At the LDA+U level, Ni1 O6 V2 [Amm2] shows a largest on-site spin moment of 1.725 μ_B.
According to HISS, the Cl6 Hg1 K2 Mn1(110) surface [P-1] (film thickness 3.6 Å) (remark: not the ground state) has a largest on-site spin moment of 4.566 μ_B.
According to HSEsol, the Ba1 F8 Mo2(010) surface [Immm] (film thickness 12.5 Å) (remark: not the ground state) has a largest on-site spin moment of 1.926 μ_B.
At the optPBE-vdW level, Cl6 Cr1 Cs2 In1 [Fm-3m] (remark: not the ground state) shows a largest on-site spin moment of 2.871 μ_B.
At the PBEsol level, KNiAu3C6N6 [P312] (remark: doubtful: it relaxed to a cell whose proportions differ from the given one's by over 8%) shows a largest on-site spin moment of 1.569 μ_B.
According to AM05, Bi1 Cl6 Cs1 Mn1 [P312] has a largest on-site spin moment of 4.511 μ_B.
At the r2SCAN level, Zn replacing Ga (Zn_Ga) in Ag1 Ga2 Li1 S4 [I-42m] (1/8 substitution) shows a largest on-site spin moment of 0.071 μ_B.
According to r2SCAN, a neutral vacant Th site (Va_Th) in Ca1 Rb2 Se4 Th1 [P2/m] (32-atom simulation cell) (remark: doubtful) has a largest on-site spin moment of 0.712 μ_B.
At the HSE06 level, Mn3RhN [P-4m2] shows a largest on-site spin moment of 3.671 μ_B.
According to BEEF-vdW, Mo3VSe4Te4 [P3m1] (remark: doubtful: the moment doesn't fit the electron count, so bands are partly filled on this k-mesh) has a largest on-site spin moment of 0.918 μ_B.
At the HSE06 level, MgMnSe2 [P-4m2] shows a largest on-site spin moment of 4.491 μ_B.
At the rVV10 level, V substituting for Nb in 2H-NbSe2 [P63/mmc] (1 in 8) shows a largest on-site spin moment of 1.327 μ_B.
At the AK13 level, dolerophanite (Cu₂SO₅) shows a largest on-site spin moment of 0.685 μ_B. Measurements on it find an ordered moment of 0.86 μB (monoclinic dolerophanite, for Cu, 1.5 K, neutron powder diffraction).
At the LDA level, Rb2CuF5 [P4/mmm] shows a largest on-site spin moment of 0.000 μ_B.
At the r2SCAN+rVV10 level, a neutral vacant P site (Va_P) (next to 3 Al and 1 Ga) in Al3 Ga2 In1 P6 [P3m1] (48-atom simulation cell) shows a largest on-site spin moment of 0.086 μ_B.
According to r2SCAN+rVV10, Li2 Na2 O4 Ru1 [C2/m] (remark: not the ground state) has a largest on-site spin moment of 1.269 μ_B.
According to HSE06, Fe1 Nb2 S1 Te5 [Cm] has a largest on-site spin moment of 3.047 μ_B.
At the r2SCAN level, a neutral vacant Mg site (Va_Mg) (site 3 of 3) in Mg3 O4 Zn1 [C2/m] (32-atom simulation cell) shows a largest on-site spin moment of 0.315 μ_B.
According to r2SCAN+rVV10, Sc2MnS4 [Fd-3m] (remark: not the ground state) has a largest on-site spin moment of 4.364 μ_B. In the lab, it shows an ordered moment of 5.27 μB (cubic spinel, single crystal, for Mn, 1.38 K, single-crystal neutron diffraction refinement).
At the HISS level, Mo1 S8 V3 [P1] shows a largest on-site spin moment of 1.417 μ_B.
At the HISS level, O replacing As (O_As) (site 2 of 3) in As5 In6 P1 [R3] (1/20 substitution) shows a largest on-site spin moment of 0.032 μ_B.
At the vdW-DF level, Al1 Co1 Mn2 [F-43m] (remark: doubtful: the moment doesn't fit the electron count, so bands are partly filled on this k-mesh) shows a largest on-site spin moment of 3.243 μ_B.
According to HSE06, Ir1 La1 O6 Sb1 [P312] has a largest on-site spin moment of 0.754 μ_B.
At the PBEsol+D3(BJ) level, Se replacing Si (Se_Si) in antifluorite Mg₂Si (1/16 substitution) shows a largest on-site spin moment of 0.000 μ_B.
At the PBEsol level, GdAlO3 perovskite [Pnma] shows a largest on-site spin moment of 6.864 μ_B. In the lab, GdAlO3 (Pnma) shows an ordered moment of 6.1 μB (for Gd, below 0.83 of the Néel temperature, neutron diffraction).
At the HSEsol level, the Ba2 Fe1 O6 Sr1(100) surface [I4/m] (film thickness 5.9 Å) shows a largest on-site spin moment of 2.303 μ_B.
According to r2SCAN+D3(BJ), the (001) surface of Mo4AlS8 [I-4m2] (4.8 Å film) has a largest on-site spin moment of 0.198 μ_B.
At the PBEsol level, a (11-20) thin film of Gd2 O3 (approximately 7 Å thick, with La on the outermost Gd sites) shows a largest on-site spin moment of 6.840 μ_B.
At the DD-r2SCANH level, Mn substituting for Zn in Ba2ZnO3 [C2/c] (1 in 4) (remark: doubtful: differences from other cells or methods may come from unequal k-meshes, smearings or other settings) shows a largest on-site spin moment of 4.434 μ_B.
At the r2SCAN level, the Ga1 Mo1 O4(110) surface [I4₁md] (film thickness 6.9 Å) shows a largest on-site spin moment of 0.898 μ_B.
According to EV93, the F6 K1 U1(11-20) surface [R-3] (film thickness 11.5 Å) has a largest on-site spin moment of 1.075 μ_B.
At the GAM level, Ca2 Fe1 O6 Sb1 [P2₁/c] (remark: not the ground state) shows a largest on-site spin moment of 4.027 μ_B.